GaB4As3PSb [P1] / HSE06 / volume 15.5 Å³/atom
Zn5Hg3Se4Te4 [Cm] / PBEsol / volume 27.5 Å³/atom
SrAuP [I41md] / PBEsol / volume 22.5 Å³/atom
PdAu5 [P2/m] / PBEsol / volume 16.5 Å³/atom
PdNi5 [P-62m] / SevenNet-0 (machine-learned potential) / volume 11.6 Å³/atom
Ba2Al2P2O [I4/mmm] / PBEsol / volume 23.6 Å³/atom
Mg7CdSi4 [P-43m] / MS-PBEl / volume 21.5 Å³/atom
LiSeAsS [Cm] / r2SCAN / volume 20.6 Å³/atom
CuGa2PSe2 [I-4m2] / r2SCAN / volume 21.3 Å³/atom
Ge4N4SO [Cm] / r2SCAN / volume 14.6 Å³/atom
V2NiRh [Cmcm] / r2SCAN / volume 12.6 Å³/atom
VMo3B4 [Pm] / PET-OMat-S (machine-learned potential) / volume 10.1 Å³/atom
NbAuIn [P63/mmc] / HSE06 / volume 18.7 Å³/atom
MoWPd4 [Pmmn] / EAM (force field) / volume 16.0 Å³/atom
Ni2ZnSn4 [C2/m] / MACE-MPA-0 (machine-learned potential) / volume 20.2 Å³/atom
TlCdBr3 [Pnma] / PBEsol / volume 29.1 Å³/atom [measured: volume 29.86 Å³/atom (diffraction)]
Ti12CO3N2 [Cmm2] / MACE-MPA-0 (machine-learned potential) / volume 12.4 Å³/atom
Ag3Rh3Co6Al4 [Cm] / r2SCAN / volume 13.4 Å³/atom
UMoN4 [P4/mmm] / SevenNet-0 (machine-learned potential) / volume 11.2 Å³/atom
Ta5Mn4Rh [P4/mmm] / r2SCAN / volume 14.5 Å³/atom
LiLuTe2 [R-3m] / HSE06 / volume 27.7 Å³/atom
CoNiAgSb4 [C2/m] / PBEsol / volume 20.0 Å³/atom
Ca5NbO6 [C2/m] / r2SCAN / volume 13.1 Å³/atom
Al4InP3Sb2 [Imm2] / r2SCAN / volume 24.8 Å³/atom
Rb2KRhF6 [Fm-3m] / r2SCAN / volume 17.6 Å³/atom [measured: volume 17.48 Å³/atom (diffraction)]
Li2Ga2S2TeSe [P1] / PBEsol / volume 22.7 Å³/atom
Ti2Mo3S10 [Cm] / rVV10 / volume 18.7 Å³/atom
BaMgAu2Al2 [P-3m1] / r2SCAN+D4 / volume 22.9 Å³/atom
ScAuAl [P-62c] / r2SCAN+D3(BJ)-ATM / volume 18.2 Å³/atom
Ba3FeSb2O6 [P-3m1] / PBEsol (remark: not the ground state) / volume 16.5 Å³/atom
Sn2BiSbSeS4 [Cm] / PET-OMAD-S+D3(BJ) (machine-learned potential) / volume 24.4 Å³/atom
MgCd2S2Te [Cm] / r2SCAN / volume 27.6 Å³/atom